DFT results

We ran PBE on RuCo5 in #164 (-3.6% biaxial strain in the (0001) plane, other dimensions held) (remark: doubtful) and found that its strain energy is 55.60 meV per atom.

When HgSTe4 in Pmmn is calculated with TPSS (remark: doubtful), the DOS near EF (about ±0.4 eV) is 0.510 states/eV per atom.

We ran PBE on Zn2PbGeO6 in #146 (on the lattice of Zn2SnGeO6) and found that its calculated smallest direct gap is 0.430 eV.

When Na2TaNbO6 in #25 (at 6 GPa) is calculated with PBEsol (remark: doubtful), the harmonic mean of the directional hole effective masses is 1.573 m₀.

We ran PBEsol on cesium strontium chloride (CsSrCl3) in #8 (-0.75% uniaxial strain along [100]) (remark: doubtful) and found that its shortest Cs–neighbor distance in the first coordination shell is 3.671 Å and its longest Cs bond length in the first coordination shell is 4.319 Å.

We ran HSE06@PBE on HfO2 in P42/nmc (-1% biaxial strain in the (001) plane) and found that its calculated smallest direct gap is 6.496 eV. As measured, unstrained HfO2 (monoclinic, P21/c) has a smallest direct gap of 5.61 eV (powder, 300 K, diffuse reflectance).

We ran PBE on body-centered cubic molybdenum and found that its DOS near EF (about ±0.2 eV) is 0.608 states/eV per atom and its Fermi-surface average of vF is 8.179 10⁵ m/s.

When Co6ZrSiGe5 in #187 is calculated with PBEsol, the volume per atom is 12.6 Å3/atom.

When GeSSe in #156 is calculated with PBE+D3(BJ), the volume per atom is 20.8 Å3/atom.

When dimanganese phosphide (Mn2P) in #189 is calculated with PBEsol, the DOS near EF (about ±0.2 eV) is 0.871 states/eV per atom, the spin polarization near the Fermi level is 46.08 % and the maximum atom-resolved spin moment is 2.429 μB. Experiment gives Mn2P (P-62m) an ordered moment of 0.84 μB (powder, for Mn, neutron diffraction).

We ran HSE06 on Ge5STe4 in #139 and found that its calculated smallest direct gap is 0.286 eV.

We ran PBEsol on a sheet of GeS (on the lattice of GeSe) (remark: doubtful) and found that its conduction-band effective mass is 0.26 m₀.

When YOs3AlSi in #194 is calculated with PBE, the volume per atom is 16.8 Å3/atom.

We ran PBEsol on Ba2FeNbO6 in Amm2 (+1.6% biaxial strain in the (001) plane) and found that its magnetic moment per atom is 0.43 Bohr magnetons per atom.

We ran PW91 on Ba2AlPSe6 in #123 (on the lattice of Ba2AlVSe6) and found that its DOS near EF (about ±0.2 eV) is 0.587 states/eV per atom.

We ran vdW-DF on AlBAs2 in #35 (remark: doubtful: it relaxed to a cell whose proportions differ from the given one's by over 8%) and found that its volume per atom is 26.0 Å3/atom.